Cs$_3$NbO$_4$ (Imm2, #44) by mBJ -> m$_e$* 0.66 mₑ
Ga$_2$IBr (C2/m, #12) by GW (G0W0 from PBEsol) -> calculated lowest direct band-gap energy E$_{dir}$ 1.167 eV
NiO (Fm$\bar{3}$m, #225) by HSE06 hybrid DFT (remark: doubtful) -> highest spin moment of any atom 1.739 Bohr magnetons [lab value: ordered moment = 1.94 μB (for Ni, at 2 K, by neutron diffraction, on a powder)]
Ca4Pt4AlCd (Pmmm) by PET-OMat-S (machine-learned potential) -> formation enthalpy -0.89 eV atom⁻¹
Sc$_2$TaNbO$_8$ (P2, #3) by DFT (PBEsol) (remark: doubtful) -> directional harmonic mean hole mass ⟨1/m$_h$*⟩⁻¹ 2.666 mₑ
scheelite-type ScVO$_4$ (I4$_1$/a, #88), -2.4% uniaxial strain along [110], other dimensions held by r2SCAN meta-GGA -> strain energy E$_s$ 5.611 meV per atom, uniaxial stress σ (positive in tension) -6.598 GPa
SrAl2ZrO6 (R32) by mBJ (remark: doubtful) -> directional harmonic mean hole mass ⟨1/m$_h$*⟩⁻¹ 1.767 mₑ
YCu$_2$BiO$_2$Se$_2$ (Cmm2, #35), Cmm2 order by r2SCAN meta-GGA -> ΔE vs. P4mm order 3.965 meV per atom
Mn$_7$Pd$_9$ (I4/mmm, #139), at 12 GPa by r2SCAN meta-GGA (remark: not the ground state) -> a 8.165 angstrom, lattice parameter c 6.738 angstrom, density 9.923 g/cm³, average nearest-neighbor distance 2.597 angstrom, minimum first-shell distance around Pd 2.569 angstrom, maximum distance from Pd to its first-shell neighbors 3.153 angstrom
Y3CoTe (P21/m) by MACE-MPA-0 (machine-learned potential) -> formation enthalpy -0.65 eV atom⁻¹
Ca2Pt2In (Immm) by r2SCAN meta-GGA -> formation enthalpy -0.97 eV atom⁻¹
CeZnIn (P6$_3$/mmc, #194), +2.25% biaxial strain in the (11-20) plane by PBEsol+SOC -> magnetic moment per atom 0.27 Bohr magnetons per atom